First-principles data

## orthorhombic HfWO5 [Pmn21, No. 31], at 2.5 GPa
PBE0@PBE results
calculated band-gap energy: 3.18 eV

## rhombohedral InTe [R3m, No. 160]
DFT (LDA) results
remark: doubtful: the gap is so narrow that the bands may be crossed or inverted
calculated band-gap energy: 0.09 eV
expt.: InTe (tetragonal TlSe-type, I4/mcm): band gap = 0.4 eV (77 K, scanning tunnelling spectroscopy)

## orthorhombic ZrTiO4 [Cmmm, No. 65], +1.5% uniaxial strain along [001]
hybrid DFT (HSE06) results
calculated band-gap energy: 3.58 eV
expt.: unstrained ZrTiO4 (alloy, Pbcn): band gap = 3.65 eV (diffuse reflectance at room temperature)

## orthorhombic CaCuOS [Pmmm, No. 47], at 10 GPa
DFT (PBEsol) results
calculated band-gap energy: 0.00 eV

## trigonal Hf5NbN6 [P-3m1, No. 164], -0.5% biaxial strain in the (0001) plane
DFT (PBEsol) results
calculated band-gap energy: 0.00 eV

## orthorhombic GaAlAsSb [Pmm2, No. 25], -3% biaxial strain in the (001) plane, other dimensions held
HSE06@PBE results
calculated band-gap energy: 0.74 eV

## ScBN2 [P3m1]
r2SCAN+rVV10 results
calculated band-gap energy: 0.00 eV

## spinel Co2TiO4 [Fd-3m, No. 227]
DFT (r2SCAN) results
calculated band-gap energy: 0.00 eV

## h-WO3 [P6/mmm, No. 191], at 15 GPa
DFT (r2SCAN) results
calculated band-gap energy: 1.06 eV
expt.: WO3 (hexagonal, P6/mmm): band gap = 2.74 eV (nanostructure, UV-vis diffuse reflectance)

## trigonal Au2BiScO4 [P-3m1, No. 164], +1.5% biaxial strain in the (0001) plane, other dimensions held
DFT (r2SCAN) results
calculated band-gap energy: 1.43 eV

## orthorhombic CdZn3O4 [Amm2, No. 38]
HSE06@PBE results
calculated band-gap energy: 1.89 eV
expt.: CdZn3O4 (alloy, P63mc): band gap = 2.46 eV (film, near-band-edge luminescence)

## HfVO4 [P21], spins ferromagnetic
mBJ results
calculated band-gap energy: 1.34 eV

## tetragonal K2BaGeO4 [I-4, No. 82]
hybrid DFT (HSE06) results
calculated band-gap energy: 4.39 eV

## trigonal CuScO2 [P3m1, No. 156], at 4 GPa
DFT (r2SCAN) results
calculated band-gap energy: 0.00 eV
expt.: CuScO2 (phase not stated) at ambient pressure: band gap = 3.5 eV

## rock-salt RbBr
GW (G₀W₀@LDA) results
calculated band-gap energy: 6.68 eV
expt.: band gap = 7.2 eV

## hexagonal Hf5ZrN6 [P-6m2, No. 187]
rev-vdW-DF2 results
calculated band-gap energy: 0.00 eV